First-principles data

SrPdP (P21/c) by DFT-r2SCAN → mean atomic volume 23 Å³/atom
2H-SiC (P63mc) by DFT-HSE06 → calculated min. direct gap 5.06 eV; vs lab value: SiC (3C, F-43m): smallest direct gap = 6.0 eV (298 K)
SmRh$_6$As$_4$ (P$\bar{6}$m2), (20$\bar{2}$1) facet by RPBE → energy of nitrogen adsorption with the revised Perdew–Burke–Ernzerhof (RPBE) functional 0.09 eV, energy of oxygen adsorption with the revised Perdew–Burke–Ernzerhof (RPBE) functional -0.19 eV, nitrogen adsorption energy minus oxygen adsorption energy calculated with the RPBE functional 0.28 eV
BaAgBi (P4/nmm) by r2SCAN+rVV10 → mean atomic volume 32 Å³/atom; vs lab value: BaAgBi (P63/mmc): volume = 32.17 Å³/atom (293 K, diffraction)
LaNi$_2$Si$_2$ (P4/nmm) by r2SCAN+rVV10 → formation energy per atom -0.8 eV/atom
Sr$_2$NbMo$_3$P$_4$ (P4$_2$/mcm) by DFT-PBE → density 5.61 g/cm3, decomposition energy ΔE$_d$ (compound minus competing phases) 103 meV/atom, atomisation energy per atom 5.00 eV/atom, N(E$_F$) 0.52 per eV per atom
Sr$_2$NiMnO$_6$ (Fm$\bar{3}$m) by r2SCAN+U → density 5.66 g/cm3, decomposition energy ΔE$_d$ (compound minus competing phases) 107 meV/atom, N(E$_F$) 0.55 per eV per atom
1T-TiTe$_2$ (P$\bar{3}$m1) by rev-vdW-DF2 → mean atomic volume 27 Å³/atom; vs lab value: volume = 26.76 Å³/atom (diffraction)